DFT results

Crystal  Space group  System  Method  Result  experiment
rhombohedral Nb₂BaP₂O₁₁  R-3m, #166  -  PBE  D_calc 3.838 g/cm^3; avg. NN distance r_NN 1.745 angstrom; a-axis length 5.335 angstrom; unit-cell edge length c 29.54 angstrom; mean bond length between the P site and its 4 nearest neighbours 1.552 angstrom  -
hexagonal ordered Ta₀.₅Nb₀.₅WS₄  P-6m2, #187  -  rev-vdW-DF2  D_calc 6.661 g/cm^3; avg. NN distance r_NN 2.446 angstrom; a-axis length 3.245 angstrom; unit-cell edge length c 24.55 angstrom; mean bond length between the S site and its 3 nearest neighbours 2.446 angstrom  -
rhombohedral Li₄AsCl  R-3m, #166  -  PBEsol  D_calc 2.027 g/cm^3; avg. NN distance r_NN 2.497 angstrom; a-axis length 4.290 angstrom; unit-cell edge length c 21.30 angstrom; mean bond length between the As site and its 8 nearest neighbours 2.490 angstrom  -
tetragonal ordered PbHf₀.₅Zr₀.₅O₃  P4/mmm, #123  -  PBE  D_calc 8.933 g/cm^3; avg. NN distance r_NN 2.252 angstrom; a-axis length 5.897 angstrom; unit-cell edge length c 4.169 angstrom; mean bond length between the Zr site and its 6 nearest neighbours 2.092 angstrom  -
cubic PtRb₂I₆  -  (001)-plane biaxial strain: +1.5%  r²SCAN  D_calc 5.026 g/cm^3; avg. NN distance r_NN 2.990 angstrom; shortest center-to-vertex distance in the Rb coordination polyhedron 4.022 angstrom; maximum first-shell Rb–neighbour separation r_max 4.084 angstrom; ε_⊥ (normal to the (001) plane) -1.750 %  -
trigonal Ga₃InN₃As  P3m1, #156  -  PBEsol  D_calc 6.141 g/cm^3; avg. NN distance r_NN 2.036 angstrom; a-axis length 3.441 angstrom; unit-cell edge length c 11.63 angstrom; mean bond length between the N site and its 4 nearest neighbours 2.067 angstrom  -
trigonal ordered In₀.₇₅Al₀.₂₅N  P3m1, #156  -  PBEsol  D_calc 6.243 g/cm^3; avg. NN distance r_NN 2.051 angstrom; a-axis length 3.425 angstrom; unit-cell edge length c 11.19 angstrom; mean bond length between the N site and its 4 nearest neighbours 2.100 angstrom  -
ZrCu  Pm-3m  +1.5% biaxial strain in the (001) plane  r²SCAN  D_calc 7.418 g/cm^3; avg. NN distance r_NN 2.824 angstrom; shortest center-to-vertex distance in the Zr coordination polyhedron 2.824 angstrom; maximum first-shell Zr–neighbour separation r_max 2.824 angstrom; ε_⊥ (normal to the (001) plane) -2.462 %  unstrained ZrCu (amorphous): density = 7.3 g/cm³
trigonal ordered WSe₀.₅Te₁.₅  P3m1, #156  -  PBE+D3(BJ)  D_calc 9.945 g/cm^3; avg. NN distance r_NN 2.665 angstrom; a-axis length 3.442 angstrom; unit-cell edge length c 13.50 angstrom; mean bond length between the W site and its 6 nearest neighbours 2.679 angstrom  -
cubic NiCuPt  F-43m, #216  -  PBEsol  D_calc 12.37 g/cm^3; avg. NN distance r_NN 2.401 angstrom; a-axis length 5.544 angstrom; mean bond length between the Ni site and its 4 nearest neighbours 2.401 angstrom  -
trigonal Be₂CaAs₂  P-3m1, #164  -  LDA  D_calc 4.112 g/cm^3; avg. NN distance r_NN 2.411 angstrom; a-axis length 3.816 angstrom; unit-cell edge length c 6.659 angstrom; mean bond length between the Ca site and its 6 nearest neighbours 2.881 angstrom  a = 3.876 Å (Guinier powder X-ray diffraction)
tetragonal ordered Sc₀.₇₅In₀.₂₅N  I4/mmm, #139  -  PBE  D_calc 5.339 g/cm^3; avg. NN distance r_NN 2.249 angstrom; a-axis length 4.558 angstrom; unit-cell edge length c 9.153 angstrom; mean bond length between the In site and its 6 nearest neighbours 2.312 angstrom  -
C3Si  P3m1  -  PBEsol  D_calc 3.305 g/cm^3; avg. NN distance r_NN 1.644 angstrom; a-axis length 2.808 angstrom; unit-cell edge length c 4.718 angstrom; mean bond length between the C site and its 4 nearest neighbours 1.714 angstrom  -
rhombohedral FeRuSi₄  R-3m, #166  -  PBEsol  D_calc 5.454 g/cm^3; avg. NN distance r_NN 2.317 angstrom; a-axis length 3.691 angstrom; unit-cell edge length c 20.84 angstrom; mean bond length between the Fe site and its 8 nearest neighbours 2.305 angstrom  -
tetragonal PbIBr  P4/nmm, #129  -  PBE  D_calc 6.009 g/cm^3; avg. NN distance r_NN 3.316 angstrom; a-axis length 5.461 angstrom; unit-cell edge length c 7.672 angstrom; mean bond length between the I site and its 4 nearest neighbours 3.405 angstrom  -
tetragonal LiZn₄PBi₂  P4/mmm, #123  -  PBEsol  D_calc 5.620 g/cm^3; avg. NN distance r_NN 2.616 angstrom; a-axis length 4.272 angstrom; unit-cell edge length c 11.61 angstrom; mean bond length between the Zn site and its 2 nearest neighbours 2.555 angstrom  -